Task: estimate the HSE06 result for tetragonal Zn2HgCdS4 (space group I-42m, tetragonal).
Answer: mass density 5.229 g/cm^3, average nearest-neighbor distance 2.412 Å, a-axis lattice constant 5.631 Å, unit-cell edge length c 11.46 Å and mean distance between the cadmium site and the 4 closest atoms 2.534 Å

Task: estimate the HSE06 result for Pb4Nb2O9 (space group P63/m).
Answer: formation enthalpy -1.89 eV atom⁻¹

Task: estimate the TASK result for palmierite-type Nb2Ba3O8 (remark: doubtful).
Answer: electron effective mass 1.56 m_e

Q: What does r2SCAN give for rhombohedral Bi4AuPd2 (space group R-3m, rhombohedral)?
A: The formation enthalpy is -0.18 eV atom⁻¹.

Q: What does r2SCAN give for tetragonal CoFe4As4 (space group I4/m, tetragonal)?
A: The density of states N(E) averaged over approximately E_F ± 0.2 eV is 0.805 states/eV per atom.

Task: estimate the PBEsol result for cubic HfCa6S8 (space group Fm-3m, cubic) (-3% uniaxial strain along [111]).
Answer: electron effective mass 0.51 m_e

Task: estimate the HSE06 result for SnGe5SeTe5 (space group Cm) (+1.5% uniaxial strain along [001]).
Answer: computed E_g^dir 0.934 eV

Q: What does r2SCAN give for monoclinic PdPt3Ge4 (space group Pm, monoclinic) (on the lattice of Pt3NiGe4)?
A: The density of states N(E) averaged over approximately E_F ± 0.2 eV is 0.239 states/eV per atom, the G_H is 71.16 GPa, the Young's modulus (Voigt–Reuss–Hill average) is 189.9 GPa, the ν (Hill average) is 0.334, the v_L (polycrystal) is 4.689 km s⁻¹ and the transverse acoustic velocity v_T in polycrystalline form is 2.340 km s⁻¹.

Task: estimate the r2SCAN-L result for tetragonal Pd12V2TiZr (space group I4/mmm, tetragonal).
Answer: computed energy band gap 0.00 eV

Task: estimate the PET-OMat-S (machine-learned potential) result for monoclinic PbCuSiP3 (space group Cm, monoclinic) (remark: without LO-TO splitting).
Answer: highest-frequency Γ mode without LO–TO splitting 459 cm⁻¹

Task: estimate the HSE06 result for trigonal PtCdF6 (space group P-31c, trigonal).
Answer: electron effective mass 1.41 m_e

Task: estimate the HSE06 result for monoclinic Bi2Ba2O7 (space group C2/m, monoclinic) (-3.6% biaxial strain in the (010) plane).
Answer: computed E_g^dir 2.866 eV

Task: estimate the PET-OMat-S (machine-learned potential) result for orthorhombic Ni6CoW (space group Fmmm, orthorhombic).
Answer: G_H 92.34 GPa, Young's modulus (Voigt–Reuss–Hill average) 242.1 GPa, ν (Hill average) 0.311, v_L (polycrystal) 5.553 km s⁻¹, transverse acoustic velocity v_T in polycrystalline form 2.910 km s⁻¹ and elastic-constant Debye temperature T_D 431.5 K

Q: What does vdW-DF-C09 give for rhombohedral Ag2TeCl6 (space group R-3, rhombohedral) (+1% biaxial strain in the (11-20) plane)?
A: The computed energy band gap is 2.38 eV.

Task: estimate the HSE06 result for rhombohedral Lu2SiSe (space group R-3m, rhombohedral).
Answer: bulk modulus B_0 69 GPa

Task: estimate the GFN1-xTB (tight binding) result for orthorhombic Al4Ga4P5As3 (space group Pmm2, orthorhombic).
Answer: volume per atom 22.1 Å³ per atom

Q: What does r2SCAN give for tetragonal Hg4CoY5 (space group P4/mmm, tetragonal) (at 0.5 GPa)?
A: The volume change is -0.670 %.

Q: What does LDA give for rhombohedral CuCo3WTa (space group R3m, rhombohedral)?
A: The density of states N(E) averaged over approximately E_F ± 0.2 eV is 1.330 states/eV per atom and the largest atomic spin magnetic moment is 0.000 μ_B.

Task: estimate the LDA result for triclinic Ge2Bi2Te5 (space group P1, triclinic) (P1 order with 56% unlike pairs) (remark: doubtful: it includes the strain energy of another functional's geometry).
Answer: formation enthalpy -0.08 eV atom⁻¹
In experiments on Ge2Bi2Te5 (P-3m1), the formation enthalpy is -210 kJ/mol (powder, 298 K, EMF of concentration cells).

Task: estimate the PBE+U result for orthorhombic Cr2Na4O5 (space group Fddd, orthorhombic).
Answer: largest atomic spin magnetic moment 2.880 μ_B

Q: What does r2SCAN give for Mo6Co7 (space group R-3m) (+0.8% uniaxial strain along [0001])?
A: The density of states N(E) averaged over approximately E_F ± 0.4 eV is 1.091 states/eV per atom, the spin polarisation near the Fermi level is -21.82 %, the largest atomic spin magnetic moment is 1.835 μ_B, the strain energy per atom is 0.718 meV atom⁻¹ and the uniaxial stress (+ tensile, − compressive) is 2.388 GPa.

Q: What does PBEsol+SOC give for orthorhombic Cu3Co (space group Cmcm, orthorhombic) (spins parallel) (remark: doubtful)?
A: The magnetization M is 0.36 μB/atom.

Q: What does LDA give for cubic Ir7Zr (space group Fm-3m, cubic)?
A: The density of states N(E) averaged over approximately E_F ± 0.2 eV is 0.757 states/eV per atom.

Task: estimate the HSE06 result for ScNbO4 (space group Cmmm) (remark: doubtful: it includes the strain energy of another functional's geometry).
Answer: formation enthalpy -3.23 eV atom⁻¹

Task: estimate the r2SCAN result for trigonal Al2W3Ti3C4 (space group P3m1, trigonal).
Answer: density of states N(E) averaged over approximately E_F ± 0.4 eV 0.371 states/eV per atom

Task: estimate the SevenNet-l3i5 (machine-learned potential) result for tetragonal PtCaN (space group P42/mmc, tetragonal).
Answer: formation enthalpy -0.75 eV atom⁻¹

Q: What does r2SCAN give for hexagonal Al6PtCo (space group P-6m2, hexagonal)?
A: The mass density is 5.853 g/cm^3, the average nearest-neighbor distance is 2.445 Å, the a-axis lattice constant is 4.225 Å, the unit-cell edge length c is 7.632 Å and the mean distance between the platinum site and the 11 closest atoms is 2.668 Å.

Task: estimate the MACE-MPA-0 (machine-learned potential) result for trigonal Cu3NiCo2 (space group P3m1, trigonal).
Answer: C44 47.30 GPa, ν (Hill average) 0.330, v_L (polycrystal) 5.193 km s⁻¹, transverse acoustic velocity v_T in polycrystalline form 2.618 km s⁻¹ and elastic-constant Debye temperature T_D 387.9 K

Task: estimate the HSE06 result for hexagonal NaKRbSb (space group P-6m2, hexagonal).
Answer: computed energy band gap 0.86 eV

Q: What does PBEsol give for trigonal SiSn (space group P3m1, trigonal)?
A: The volume per atom is 26.8 Å³ per atom.

Task: estimate the r2SCAN result for tetragonal NiMn4Ta5 (space group P4/mmm, tetragonal) (+2% biaxial strain in the (001) plane).
Answer: out-of-plane strain normal to (001) -1.690 %

Q: What does PET-MAD-S 1.6 (machine-learned potential) give for rhombohedral NaBrF6 (space group R-3m, rhombohedral)?
A: The wavenumber of the lowest-lying optical phonon at the Brillouin zone centre (negative if imaginary) is -47.01 cm⁻¹.